Tl2CoSnTe4 (I-42m, tetragonal)
functional: MACE-MPA-0 (machine-learned potential)
volume: 33 Å³/atom

InAlO3 (R3c, rhombohedral)
functional: DFT (r2SCAN)
volume: 10 Å³/atom

WMoO6 (P4/mmm), at 7.5 GPa
functional: DFT (PBEsol)
volume: 13 Å³/atom

C12H12N2Se2 (P-1, triclinic), under 3 GPa pressure
functional: r2SCAN+D3(BJ)
volume: 9 Å³/atom

Na2AgTl3S6 (C2/m, monoclinic), biaxially strained by +0.75% in the (001) plane
functional: PET-MAD-S 1.6 (machine-learned potential)
volume: 22 Å³/atom

MgTaPt6 (P4/mmm, tetragonal)
functional: hybrid DFT (HSE06)
volume: 15 Å³/atom

NpRh2Ge2 (I4/mmm)
functional: DFT (PBEsol)
volume: 17 Å³/atom

Pt7Al (Fm-3m, cubic)
functional: r2SCAN+SOC
volume: 15 Å³/atom

S2As2O9 (P21/c, monoclinic), under 0.5 GPa pressure
functional: MACE-MPA-0+D3(BJ) (machine-learned potential)
volume: 14 Å³/atom
measured: S2As2O9 (P21/c) at ambient pressure: volume 14.13 Å³/atom (diffraction)

TlLi2BiCl6 (R-3, rhombohedral)
functional: DFT (r2SCAN)
volume: 29 Å³/atom

BaZn2Si (P63/mmc, hexagonal)
functional: BEEF-vdW
volume: 24 Å³/atom

Au3AgBi2In2 (Fmmm)
functional: DFT (PBEsol)
volume: 22 Å³/atom

Ru4Co2PdNi (Amm2, orthorhombic)
functional: DFT (r2SCAN)
volume: 13 Å³/atom

Zr2NiSi3 (Fmmm, orthorhombic)
functional: DFT (r2SCAN)
volume: 16 Å³/atom

YSc2GaC (P4/mmm, tetragonal)
functional: DFT (PBEsol)
volume: 19 Å³/atom

V4PbSiN2 (P2/m, monoclinic)
functional: DFT (PBEsol)
volume: 12 Å³/atom